Computed values

PBEsol run on La3Y2 (space group #166) finished: V/N = 32.9 Å³ per atom
AM05 run on Mn3Al9Si (space group P63/mmc) (remark: doubtful: the moment doesn't fit the electron count, so bands are partly filled on this k-mesh) finished: maximum atom-resolved spin moment = 1.138 μ_B
HSE06 run on CaB2S4 (space group #9), neutral boron-site vacancy (V_B) (3-fold site), 42-site supercell finished: mean outward displacement of first-shell atoms from the defect site = -0.179 angstrom, maximum host-atom displacement = 0.950 angstrom
HISS run on TiPt, (110) surface slab, thickness ~8 Å, Au replacing the outermost Pt atoms finished: average DOS within approximately ±0.2 eV of the Fermi level = 0.415 states/eV per atom
r²SCAN run on In3Sn (space group #221) finished: a = 4.739 angstrom
TPSS run on AlGaGe2O7 (space group #9) (remark: doubtful) finished: orientationally averaged effective hole mass (harmonic average) = 4.565 mₑ
PBEsol run on Cs3CoH6 (space group #225), (110)-oriented surface, 9.3 Å slab finished: surface energy γ = 0.34 J/m²
PBEsol run on TiTa3W2N6 (space group #156), neutral tungsten-site vacancy (V_W) (site 1 of 2), 48-site supercell, all Δμ = 0 relative to the elemental phases finished: ΔE_f = -1.38 eV
PBE0@PBE run on Ge2SSe (space group Pmc21) finished: calculated direct gap E_g,dir = 2.324 eV [lab value: Ge2SSe (alloy, Pnma): smallest direct gap = 1.38 eV (polarised absorption and photoreflectance)]
SG4 run on Ge3SiC4 (space group #6), tin dopant on a silicon site (Sn_Si), 1 out of 4 finished: average DOS within approximately ±0.4 eV of the Fermi level = 0.247 states/eV per atom
r²SCAN run on Ga3Al5As8 (space group #8), neutral arsenic-site vacancy (V_As) (site 6 of 6), 32-site supercell finished: net spin magnetisation per cell = 0.930 μ_B, maximum atom-resolved spin moment = 0.077 μ_B
PBEsol run on monoclinic lanthanum tantalate (space group #14), cerium dopant on a lanthanum site (Ce_La), 1 out of 4 finished: net spin magnetisation per cell = 1 μ_B, maximum atom-resolved spin moment = 0.792 μ_B
PBEsol run on AgAl (space group #11), neutral aluminum-on-silver antisite (Al_Ag) (site 1 of 2), 32-atom cell, Ag-rich growth conditions finished: ΔE_f = 0.63 eV
LDA run on rubidium copper trichloride (RbCuCl3) (space group #139), (100)-oriented surface, 13.6 Å slab finished: electron affinity = 6.34 eV
r²SCAN run on LiAuH2 (space group #166), (11-20)-oriented surface, 14.1 Å slab (remark: doubtful: the k-points may have missed a band edge, or a crossing of bands) finished: calculated energy band gap = 1.15 eV
r2SCAN+SOC run on Rh2Pt (space group P-3m1), (0001) surface, 13.2 Å film finished: surface energy γ = 2.45 J/m²
PBEsol run on TbIrSi3 (space group #107), (100)-oriented surface, 8.3 Å slab finished: calculated energy band gap = 0.00 eV
r²SCAN run on Ag5InSn (space group #123), germanium dopant on a tin site (Ge_Sn), 1 out of 4 (remark: doubtful) finished: average DOS within approximately ±0.4 eV of the Fermi level = 0.347 states/eV per atom
HSE06 run on indium sulfide (In2S3) (space group #70), (010)-oriented surface, 5.4 Å slab finished: IP = 6.99 eV
PET-OMAD-S (machine-learned potential) run on SbAsTe3 (space group #12), two-dimensional structure, 1L (remark: doubtful: it includes the strain energy of another functional's geometry) finished: ΔH_f = 0.01 eV per atom
EAM (force field) run on Zr5Pt (space group Cmmm) (remark: doubtful: it relaxed to a cell whose proportions differ from the given one's by over 8%) finished: bulk modulus = 112 GPa
r²SCAN run on LaPdAuSn2 (space group P21/m), (010) surface, 4.6 Å film finished: mean NN distance = 2.780 angstrom, film thickness (nucleus to nucleus) = 2.941 angstrom, minimum atomic pair distance r_min = 2.678 angstrom
HSE06 run on Ru5Sn7 (space group #107), silicon dopant on a tin site (Si_Sn) (site 3 of 3), 1 out of 21 finished: average DOS within approximately ±0.4 eV of the Fermi level = 0.512 states/eV per atom
r2SCAN+SOC run on WRh3 (space group #194), palladium dopant on a rhodium site (Pd_Rh), 1 out of 18 (remark: doubtful: the average over energy may be far from the value at the Fermi level itself, and can even change the other way) finished: average DOS within approximately ±0.4 eV of the Fermi level = 0.698 states/eV per atom